We ran DFT-r2SCAN on monoclinic PdCo₂AsTe (P2₁/m, no. 11) and found that its electronic DOS in a window of about ±0.2 eV centered on the Fermi energy is 0.450 states/eV per atom.

When Pb4ZnSeTe4 (R3m) is calculated with SevenNet-l3i5 (machine-learned potential), the average volume per atom is 41.2 A^3/atom.

When orthorhombic CsO₂Cl (Cmcm, no. 63) (ε_biax = +3% in the (100) plane, all other strains zero) is calculated with DFT-HSE06, the mean nearest-neighbour (NN) spacing is 1.971 Å, the smallest first-neighbour distance of cesium is 3.227 Å and the largest Cs–ligand distance in the first coordination shell is 3.439 Å.

When LiAgB2S4 (I-4) (+1.12% shear strain between [110] and [001]) is calculated with PET-MAD-S 1.6+D3(BJ) (machine-learned potential), the E_strain is 0.277 meV per atom and the shear component of the stress tensor is 0.522 GPa.

When monoclinic H₈Ni₃P₂O₁₂ (P2₁/c, no. 14) is calculated with DFT-PBEsol (remark: without LO-TO splitting), the highest Γ-point phonon frequency is 3037 cm^-1.

We ran DFT-r2SCAN on rhombohedral Mg₂Hg₂S₃Se (R3m, no. 160) and found that its hole effective mass (harmonic mean over directions) is 0.296 m_0 and its 50th-percentile optical transition energy is 5.412 eV.

We ran PET-OMat-S (machine-learned potential) on monoclinic Zr₄HfMoN₆ (C2/m, no. 12) and found that its frequency of the lowest Γ-point optical mode (negative values denote imaginary frequencies) is 91.67 cm^-1.

When orthorhombic Ru₂Ir₄CoCu (C222, no. 21) is calculated with TM, the electronic DOS in a window of about ±0.2 eV centered on the Fermi energy is 1.198 states/eV per atom, the spin polarization ratio near the Fermi energy is -4.17 % and the max. atomic spin moment ms is 1.145 Bohr magnetons.

We ran DFT (LDA) on tetragonal Hf₄Pt₄TlInSb₂ (I4̄, no. 82) (remark: doubtful) and found that its effective mass of electrons is 0.73 m_0.

When rhombohedral ordered GeS₀.₅Te₀.₅ (R3m, no. 160) (+1.5% biaxial strain parallel to (0001)) is calculated with MACE-MPA-0 (machine-learned potential), the frequency of the lowest Γ-point optical mode (negative values denote imaginary frequencies) is 58.56 cm^-1.

We ran rev-vdW-DF2 on monoclinic YScNb₃C₄ (Cm, no. 8) (+2.4% biaxial strain parallel to (001)) and found that its electronic DOS in a window of about ±0.2 eV centered on the Fermi energy is 0.386 states/eV per atom.

We ran SevenNet-l3i5 (machine-learned potential) on A15 Fe (Pm-3n) and found that its average volume per atom is 11.5 A^3/atom. Experimentally, Fe (Im-3m) has a volume of 11.78 Å³/atom (298 K, diffraction).

When Ba2FeCu3Ga10 (Cm) (at 5 GPa) is calculated with DFT-HSE06, the calculated bandgap energy is 0.00 eV.

When monoclinic ordered CdS₀.₂Te₀.₈ (C2/m, no. 12) is calculated with DFT-PBEsol, the E_f is -0.30 eV per atom.

When monoclinic C₈H₈N₂Se₂ (C2/c, no. 15) (at 3 GPa) is calculated with HSE06+D3, the calculated direct gap Eg,dir is 1.878 eV.

We ran PET-MAD-S 1.6 (machine-learned potential) on IrAsTe (Pca21) (remark: without LO-TO splitting) and found that its highest Γ-point phonon frequency is 246 cm^-1.